Calculated properties

formula	space group	system	lab value	theory	remark	result
Ta$_3$Mo$_3$N$_4$	P4mm	(1 1 0) facet, 6.5 Å thick layer	-	r²SCAN	-	work function 3.57 eV
InGa$_5$AsP$_2$Sb$_3$	Cm	-	-	LDA	doubtful: it includes the strain energy of another functional's geometry	energy of mixing from InGa5As3Sb3 and InGa5P3Sb3 in the Cm structure -0.099 meV/atom
NaTiO2	R3m	-	-	r2SCAN+rVV10	-	density of states within about 0.4 eV of the Fermi level 0.473 states/eV per atom
Be$_2$Mn	P6$_3$/mmc	-	-	GGA-PBEsol	-	density of states within about 0.4 eV of the Fermi level 0.633 states/eV per atom
TiMoNH	R3m	(11-20) surface, 8.9 Å film	-	GGA-PBE	-	distance between the film's outermost nuclei 7.462 Å; shortest distance between two atoms 1.912 Å
KLiTe	P4/nmm	+1.5% biaxial strain in the (001) plane	unstrained KLiTe (P4/nmm): a = 4.839, c = 7.717 Å (diffraction)	GGA-PBEsol	-	lattice constant a 4.849 Å; lattice constant c 7.551 Å
Sc4In2O9	Cm	-	-	HSE03	doubtful: it includes the strain energy of another functional's geometry	energy of mixing from In2O3 and Sc2O3 in the C2/m structure 20.14 meV/atom
ordered ZnSe$_{0.75}$S$_{0.25}$	P-43m	-	-	GGA-PBEsol	-	formation energy -0.70 eV per atom
TaWS4	P-6m2	La substituting for Ta, 1 in 4	-	rev-vdW-DF2	-	substitution energy 2.11 eV
HfWN2	Pmm2	S substituting for N (next to 4 Hf and 2 W), 1 in 16	-	GGA-PBEsol	-	lattice constant a 2.895 Å; lattice constant b 2.959 Å; lattice constant c 5.141 Å; mean distance from the doped site to its 6 nearest neighbours 2.341 Å; change in volume per atom 2.741 %
NbSiAs	-	(100)-oriented film, slab thickness of about 10 Å	-	WC	-	density of states within about 0.2 eV of the Fermi level 0.490 states/eV per atom
gallium(II) selenide	-	Bi$_\text{Se}$ defect in a sheet, site fraction 1/18	-	GGA-PBE	doubtful	work function 5.41 eV
Ni2AlSb	Pmm2	-	-	GGA-PBE	-	bulk modulus 118 GPa
β-Ge3N4	P63/m	Al substituting for Ge, 1 in 12	-	GGA-PBEsol	-	lattice constant a 8.077 Å; lattice constant c 3.074 Å; mean distance from the doped site to its 4 nearest neighbours 1.851 Å; change in volume per atom 0.358 %
zinc-blende indium(III) arsenide	F-43m	-	longitudinal speed of sound = 4.28 km/s, transverse speed of sound = 2.35 km/s, Debye temperature = 249 K (bulk value)	PET-OMAD-S (machine-learned potential)	-	longitudinal speed of sound in a polycrystal 4.004 km/s; transverse speed of sound in a polycrystal 2.173 km/s; elastic Debye temperature 236.9 K
Pb$_3$S$_2$Se	Immm	(0 0 1) facet, 12.7 Å thick layer	-	LDA	doubtful: it includes the strain energy of another functional's geometry	surface energy 0.62 J/m²
LaFeGe3	I4mm	(100) surface, 8.6 Å film	-	GGA-PBEsol	-	net magnetic moment 0.23 μB per atom
RhCoAl$_2$	P4/mmm	(1 1 0) facet, 6.2 Å thick layer	-	GGA-PBE	-	net magnetic moment 0.10 μB per atom
BiSbSTe$_2$	R3m	two-dimensional structure, 1-layer slab	-	HSE03	doubtful	ionization potential 6.36 eV
ordered YbSe$_{0.25}$S$_{0.75}$	Pm-3m	-	-	r2SCAN+rVV10	doubtful: it includes the strain energy of another functional's geometry	energy of mixing from YbSe and YbS in the Fm-3m structure 14.79 meV/atom
TaWTiN3	P3	neutral W-on-Ta antisite, 36-atom cell	-	GGA-PBEsol	-	density of states within about 0.4 eV of the Fermi level 0.193 states/eV per atom
ordered Hf$_{0.5}$Zr$_{0.5}$SnO$_4$	Pmm2	-	-	r²SCAN	-	formation energy -2.57 eV per atom
stannic oxide	-	(100)-oriented film, thickness ~12 Å, Se replacing the outermost O atoms	-	WC	-	density of states within about 0.2 eV of the Fermi level 0.097 states/eV per atom
Fe$_2$CoNi	P4/mmm	(1 1 0) facet, 6.1 Å thick layer	-	GGA-PBE	-	density of states within about 0.2 eV of the Fermi level 0.864 states/eV per atom; spin polarisation near the Fermi level -65.67 %; largest spin moment on one atom 2.875 μB
In$_2$Ga$_3$Al$_2$As$_7$	P1	neutral In$_\text{Al}$ defect (site 2 of 2), 28 atoms per supercell	-	HSE	-	calculated widest gap near the Fermi level 1.301 eV; calculated gap between filled and empty levels 1.301 eV
Hf$_4$WC$_5$	R-3m	Ta$_\text{Hf}$ defect (site 1 of 2), site fraction 1/12	-	GGA-PBEsol	-	density of states within about 0.4 eV of the Fermi level 0.196 states/eV per atom
magnesium metasilicate ilmenite	-	-	volume = 8.75 Å³/atom (diffraction)	revPBE+D3(BJ)	doubtful: the cell isn't fully relaxed	volume 8.9 Å³ per atom
KMo$_3$Te$_3$	P6$_3$/m	-	-	mBJ	-	calculated gap between filled and empty levels 0.000 eV
hexagonal BaTiO3	P63/mmc	neutral Ti interstitial, 30-atom cell	-	LDA+U	doubtful	net spin moment of the cell 1.983 μB; largest spin moment on one atom 1.406 μB
Na$_5$ReO$_6$	C2/m	neutral V$_\text{O}$ defect (site 2 of 2), 36 atoms per supercell	-	AM05	-	calculated widest gap near the Fermi level 2.107 eV; calculated gap between filled and empty levels 0.000 eV
Ni$_2$Cu$_3$	C2/m	(0 0 1) facet, 15.9 Å thick layer	-	EAM (force field)	-	surface energy 2.84 J/m²
α-copper indium diselenide	-	Si$_\text{In}$ defect, 12.5% Si doping	-	LDA	-	calculated gap between filled and empty levels 0.000 eV